Within RPA, C16 NiZr2 in I4/mcm (r2SCAN-optimized structure) is found to have a cohesive energy of 5.68 eV/atom.
Within r²SCAN, rock-salt europium telluride in Fm-3m is found to have a cohesive energy of 4.21 eV/atom.
Within r²SCAN, K3B6O10Br in R3m is found to have a cohesive energy of 6.01 eV/atom.
rock-salt magnesium sulfide (r2SCAN-optimized structure) was studied in diffusion Monte Carlo, where its cohesive energy equals 3.93 eV/atom. In experiments on it, the cohesive energy is 4.04 eV per atom (with the zero-point energy taken out).
Within r2SCAN+rVV10, brannerite-type MgV2O6 in C2/m is found to have a cohesive energy of 5.90 eV/atom.
Cu2PbO2 in C2/c was studied in r2SCAN+rVV10, where its cohesive energy equals 4.22 eV/atom.
AsSeI in P21/c was studied in r²SCAN, where its cohesive energy equals 2.40 eV/atom.
Within r²SCAN, Sc2ZnS4 thiospinel is found to have a cohesive energy of 4.88 eV/atom.